We ran r2SCAN+rVV10 on tetragonal RhNi2Ag3 in P4/mmm and found that its net moment is 0.29 μB/atom.
When orthorhombic BePb2S3 in Immm is calculated with r²SCAN, the volume is 21.8 Å³/atom.
When rhombohedral Pb4S2SeTe in R3m is calculated with TASK, the hole mass (harmonic mean over directions) is 0.161 m_e.
When orthorhombic ordered Zn0.75Cd0.25O in Pmmm is calculated with HSE, the calculated band gap is 1.61 eV. In the lab, Zn0.75Cd0.25O (alloy, P63mc) shows a band gap of 2.46 eV (film, near-band-edge luminescence).
When cubic Ba2AuAs in Fm-3m is calculated with SCAN+rVV10, the volume is 31.1 Å³/atom.
We ran WC on hexagonal CaPt5 in P6/mmm and found that its density of states within about 0.2 eV of the Fermi level is 0.597 states/eV per atom.
We ran r²SCAN on hexagonal ordered Mg0.25Cd0.75B2 in P6/mmm and found that its volume is 10.7 Å³/atom.
When triclinic Pd2AlGaTe8 in P-1 is calculated with GGA-PBEsol, the longitudinal speed of sound in a polycrystal is 3.597 km/s, the transverse speed of sound in a polycrystal is 1.819 km/s and the elastic Debye temperature is 207.9 K.
When orthorhombic Sc2ZrSe4 in Cmmm is calculated with GGA-PBEsol, the volume is 21.6 Å³/atom.
When cubic Ba3MgO in Pm-3m (+2% biaxial strain in the (001) plane) is calculated with GGA-PBEsol, the volume is 33.7 Å³/atom.
When orthorhombic MnFeB2 in Imm2 is calculated with r²SCAN, the lowest optical phonon at the zone centre (negative if imaginary) is 270.0 cm⁻¹.
When tetragonal Au2AgIn in I-4m2 is calculated with GGA-PBEsol, the volume is 17.8 Å³/atom.
When V2Al5Zn in Cmmm is calculated with GGA-PBEsol, the energy of formation is -0.23 eV/atom.
When tetragonal InAuSn in I4/mmm is calculated with AM05, the calculated band gap is 0.00 eV.
We ran r²SCAN on Mg2KGaS4 in I-42m and found that its density is 2.554 g/cm³, its mean distance to the nearest neighbour is 2.421 Å, its lattice constant a is 6.477 Å, its lattice constant c is 8.854 Å and its mean distance from the K site to its 4 nearest neighbours is 3.018 Å.
When triclinic CsC4N3 in P-1 is calculated with r²SCAN (remark: doubtful: two programs disagree under PBEsol), the lattice constant a is 4.461 Å and the mean distance from Cs to its 7 nearest neighbours is 3.248 Å.
When trigonal SnSiSSe3 in P3m1 (on the lattice of SnGeSSe3) is calculated with sX-LDA, the calculated band gap is 0.79 eV.
We ran r²SCAN on tetragonal Cs2Na2Mg4AsP3 in I4mm and found that its mean electron mass is 0.22 m_e.
We ran GGA-PBEsol on orthorhombic Cu2MnZrO4 in Amm2 (remark: doubtful) and found that its largest spin moment on one atom is 3.907 μB.
We ran HSE on rhombohedral Sc4S3 in R-3m and found that its density of states within about 0.2 eV of the Fermi level is 0.423 states/eV per atom.
We ran HSE on rhombohedral CsRb2BiF6 in R3 (+0.5% biaxial strain in the (0001) plane) and found that its calculated smallest direct gap is 6.227 eV, its energy relative to the unstrained cell is 0.160 meV/atom and its mean in-plane stress, positive in tension is 0.217 GPa.
We ran PBEsol+SOC on tetragonal Ti2FeIr2PdAl2 in P-4m2 and found that its calculated band gap is 0.00 eV.
We ran BEEF-vdW on ZrSSe in P3m1 and found that its volume is 26.3 Å³/atom.
We ran r²SCAN on trigonal MgCo3Mn6O16 in P3m1 (remark: not the ground state) and found that its bulk modulus is 173 GPa.